Calculated properties

crystal	space group	case	method	remark	result	experimental value
(1 0 0)-oriented AlAg surface	P4/mmm	7.1 Å film	DFT (PBEsol)	doubtful	electronic density of states near the Fermi level (within about 0.2 eV) 0.399 states/eV per atom	-
Zr4SiC2	Cmcm	B substituting for C, 1 in 8	hybrid DFT (HSE06)	doubtful: it includes the strain energy of another functional's geometry	substitutional energy 0.95 eV	-
BiAlS2	P2/c	-	r²SCAN+SOC	-	electronic density of states near the Fermi level (within about 0.2 eV) 0.111 states/eV per atom	-
Zn2MgO3	Amm2	point defect Sn_Zn (site 3 of 4), 1 in 8	SOGGA11-X	-	calculated width of the largest electronic gap close to E_F 3.230 eV; calculated energy of the lowest unoccupied state relative to the highest occupied state 3.230 eV	Zn2MgO3 (alloy, P63mc): band gap = 3.99 eV (film, optical transmission)
Cu2PdAg5Fe	Fmm2	-	DFT (PBEsol)	-	volume 14.8 Å³/atom	-
(10-10)-oriented Sn6CuCo surface	R-3	5.3 Å film	DFT (PBEsol)	-	specific surface energy 0.56 J/m²	-
(10-10)-oriented hcp Ba surface	P63/mmc	3.8 Å film	DFT (PBEsol)	-	electronic density of states near the Fermi level (within about 0.2 eV) 3.060 states/eV per atom	-
Sn5CdTe2S4	C2/m	-	hybrid DFT (HSE06)	doubtful: it includes the strain energy of another functional's geometry	ΔE_mix vs. C2/m CdSn5Te6 and C2/m CdSn5S6 43.38 meV per atom	-